DFT results

- Li3AlAs2Mo2O14 (space group P-1), -2.4% [001] uniaxial strain: DFT-PBE calculated E_gap 2.82 eV
- PtSeTe (space group P3m1), P3m1 order with 75% unlike pairs: r²SCAN+D3(BJ) N(E) within ~0.4 eV of E_F 0.306 states/eV per atom, energy relative to the P-3m1 ordering with 50% unlike pairs -6.856 meV/atom
- SrLaScO4 (space group I4mm), using the SrLaAlO4 cell parameters: DFT-PBEsol static dielectric constant κ 24.0
- Cr2PBi (space group P-6m2): DFT-PBE ΔH_f 0.07 eV per atom
- titanium (space group Im-3m): r²SCAN+rVV10 N(E) within ~0.2 eV of E_F 2.193 states/eV per atom, ⟨v_F⟩ 3.056 10⁵ m/s
- ScRuFe2O6 (space group R3): DFT-PBE cell length a 5.120 Å, cell length c 14.29 Å, ρ 5.433 g/cm³, ⟨d_NN⟩ 1.973 Å
- SiO2 (space group I41/amd): HSE06@PBE calculated E_gap 7.84 eV [expt.: SiO2 (phase not stated): band gap = 9.0 eV (300 K)]
- 1T-tin diselenide (space group P-3m1): PBE+D3(BJ) calculated smallest valence-to-conduction band gap at the same k-point 0.805 eV [expt.: smallest direct gap = 1.97 eV (CdI2 type, single crystal, 77 K, allowed direct transitions, optical absorption edge)]
- InGaSe2 (space group R3m): PBE+D3(BJ) cell length a 3.897 Å, cell length c 24.46 Å, ρ 5.303 g/cm³, ⟨d_NN⟩ 2.572 Å
- GaAl2P2Sb (space group P3m1): MACE-MPA-0 (machine-learned potential) (remark: without LO-TO splitting) highest phonon wavenumber at q = 0 (without LO–TO splitting) 437 1/cm
- TaAu7 (space group Im-3m): DFT-PBEsol N(E) within ~0.2 eV of E_F 1.443 states/eV per atom
- Li2MnCr3O8 (space group P63mc), on the lattice of Li2MnV3O8: DFT-PBE net magnetic moment μ 0.79 Bohr magnetons per atom
- iridium oxide (space group P4_2/mnm), +2% isotropic strain within the (110) plane: optB88-vdW N(E) within ~0.2 eV of E_F 0.521 states/eV per atom
- Pb2HfRuO6 (space group I4/m): DFT-PBEsol net magnetic moment μ 0.20 Bohr magnetons per atom
- Zr3Mo3GaSn (space group R3), +2.25% [1-100] uniaxial strain: vdW-DF-cx N(E) within ~0.2 eV of E_F 1.048 states/eV per atom
- MnAuNiIn (space group P-43m): PET-OMat-S (machine-learned potential) bulk modulus 108 GPa
- tetragonal LaC2 (space group I4/mmm): DFT (r2SCAN) N(E) within ~0.2 eV of E_F 0.322 states/eV per atom, ⟨v_F⟩ 7.553 10⁵ m/s
- YIn7N8 (space group Cmmm): SevenNet-0 (machine-learned potential) frequency of the lowest Γ-point optical mode (negative values denote imaginary frequencies) 96.00 1/cm
- SrHg2 (space group P6/mmm): DFT (LDA) (remark: doubtful: the pseudopotential, basis or grid may have caused an error) modulus of rigidity (Hill average) 28.52 GPa, E_VRH 74.69 GPa, c11 160.5 GPa, c12 88.38 GPa, c13 42.68 GPa, c33 51.38 GPa
- silver (space group Fm-3m), under 9 GPa: DFT (r2SCAN) cell volume per atom 16.1 Å3/atom [expt.: Ag (Fm-3m) at ambient pressure: volume = 16.87 Å³/atom (diffraction)]
- D022-TiGa3: PET-OMAD-S (machine-learned potential) (remark: without LO-TO splitting) highest phonon wavenumber at q = 0 (without LO–TO splitting) 266 1/cm
- CdCo3O4 (space group Pm-3m): TPSS (remark: not the ground state) net magnetic moment μ 1.11 Bohr magnetons per atom
- LuNbP2I2 (space group Pm), +4.5% isotropic strain within the (100) plane: DFT (LDA) (remark: doubtful) directional harmonic mean hole mass ⟨1/m_h*⟩⁻¹ 1.480 m_0
- Ru2CoNiPt4 (space group R-3m): SevenNet-0 (machine-learned potential) frequency of the lowest Γ-point optical mode (negative values denote imaginary frequencies) 46.89 1/cm
- cubic zirconia (space group Fm-3m): DFT-PBE calculated E_gap 3.31 eV [expt.: band gap = 5.8 eV (cubic fluorite, indirect)]
- MoReSe3S, sheet, +2.4% uniaxial strain along a shortest lattice vector: DFT-PBEsol resulting in-plane strain in the transverse direction -0.506 %
- Ge3Si3Sb8 (space group Pm): PET-OMat-S (machine-learned potential) frequency of the lowest Γ-point optical mode (negative values denote imaginary frequencies) -39.17 1/cm
- GeSi4C5 (space group P3m1), using the SnSi4C5 cell parameters: HSE06@PBE calculated E_gap 2.66 eV
- TiMo2 (space group I4/mmm): AM05 N(E) within ~0.2 eV of E_F 0.808 states/eV per atom
- HfSn2SiO8 (space group C2/m): DFT (r2SCAN) average Sn-site bond length (6 nearest neighbors) 2.058 Å
- cubic silver oxide, -1.5% isotropic strain within the (001) plane: SCAN calculated smallest valence-to-conduction band gap at the same k-point 0.210 eV [expt.: unstrained Ag2O (Pn-3m): band gap = 1.2 eV]
- Hf5ZrN6 (space group P2/m), shear strain of +3.38% between the [010] and [001] directions: DFT-PBEsol ⟨d_NN⟩ 2.213 Å, min. Hf–1NN distance 2.191 Å, maximum first-shell Hf–neighbour separation r_max 2.286 Å